Simulation summary

## MgZnO2 (C2, #5), -0.75% uniaxial strain along [010]
MACE-MPA-0 (machine-learned potential) results
V/N: 12.3 Å³ per atom

## hcp Cd (P63/mmc), +1% biaxial strain in the (0001) plane
AM05 results
remark: doubtful
density of states N(E) averaged over approximately EF ± 0.2 eV: 0.257 states/eV per atom

## Pb2ZrTiO6 (P4mm, #99), -3.6% biaxial strain in the (100) plane, other dimensions held
PBE results
theoretical electronic band gap: 1.72 eV

## Chevrel phase Mo6InS8, -2.25% biaxial strain in the (0001) plane
r2SCAN results
strain energy: 5.422 meV atom⁻¹
average of the two in-plane principal stresses (tension taken as positive): -1.953 GPa

## Si2GeSn (P3m1, #156), -2.25% uniaxial strain along [1-100]
WC results
lowest ω_opt(Γ) (< 0 if imaginary): 56.64 1/cm

## Mg3As2 (Pn-3m, #224)
PBE results
remark: doubtful
mean clamped-ion dielectric constant: 10.59
zero-frequency electronic refractive index (directional average): 3.254

## CoNiCu2 (P3m1)
EAM (force field) results
lowest ω_opt(Γ) (< 0 if imaginary): 43.06 1/cm

## fcc Pt
PBEsol results
c44: 86.93 GPa
experiment: C44 = 73.4 GPa (single crystal, 300 K, inelastic X-ray scattering)